With PBE0@PBE, we obtain for zinc-blende HfC (F-43m, cubic) (uniaxial strain ε = +1.2% along [111]) (remark: doubtful: the step to a band edge, which was taken from another method's bands, may not hold here) a calculated band gap of 1.50 eV.
Calculations on Pb₂TiSnO₆ (P4mm, tetragonal) (+1.2% equibiaxial strain in (110)) with PBEsol yield a calculated band gap of 1.63 eV.
Calculations on BeO (P42/mnm) with GW (G₀W₀@PBE) yield a calculated band gap of 9.81 eV. In experiments on BeO (P63mc), the band gap is 10.59 eV (ground-state structure, not zinc-blende; at Γ).
With PBEsol, we obtain for ordered Ge₀.₅Si₂.₅N₄ (Pm, monoclinic) (uniaxial strain ε = +2.4% along [001]) a calculated band gap of 3.85 eV.
Calculations on AgI (F-43m) (-3% biaxial strain in the (001) plane) with HSE06 yield a calculated band gap of 2.46 eV. Measurements on unstrained AgI (zincblende, F-43m) find a band gap of 2.8 eV.
Calculations on Mo₄S₅SeTe₂ (Cm, monoclinic) (+1.5% biaxial strain parallel to (100), zero out-of-plane strain) with rev-vdW-DF2 yield a calculated band gap of 0.38 eV.
With PBE, we obtain for ZrNbCN (P4/mmm, tetragonal) (+1% equibiaxial strain in (001)) a calculated band gap of 0.00 eV.
Calculations on In₂Hf₂O₅Se₂ (I4/mmm, tetragonal) (at a pressure of 4 GPa) with r2SCAN yield a calculated band gap of 0.00 eV.
Calculations on Hf₂ZrNbS₈ (P-4m2, tetragonal) with r2SCAN yield a calculated band gap of 0.00 eV.
Calculations on CdZnSSe (P3m1, trigonal) with GW (G₀W₀@PBE) yield a calculated band gap of 1.90 eV. Experimentally, Cd0.5Zn0.5S0.5Se0.5 (wurtzite, P63mc) has a band gap of 2.43 eV (film, 300 K, optical transmission).
With vdW-DF-cx, we obtain for Na5CoSO2 (P4/mmm) (-1.5% biaxial strain in the (001) plane, other dimensions held) a calculated band gap of 0.50 eV.
Calculations on TlI-type TlBr with HSE06@PBE yield a calculated band gap of 2.74 eV. In the lab, TlBr (CsCl type, Pm-3m) shows a band gap of 2.68 eV.
Calculations on β-GeTe with HSE06 (remark: doubtful: the step to a band edge, which was taken from another method's bands, may not hold here) yield a calculated band gap of 0.34 eV. Measurements on GeTe (amorphous) find an optical gap of 0.7 eV (298 K, Tauc extrapolation, optical absorption).
With B3LYP, we obtain for KCdSb (P4/nmm) (-2% biaxial strain in the (001) plane) a calculated band gap of 0.79 eV.
With GLLB-SC, we obtain for BaZnO₂ (P3m1, trigonal) (at a pressure of 0.5 GPa) a calculated band gap of 2.95 eV.
With AM05+U, we obtain for ordered Cd₀.₅Zn₀.₅S (Cm, monoclinic) (uniaxial strain ε = +0.5% along [001]) a calculated band gap of 1.64 eV.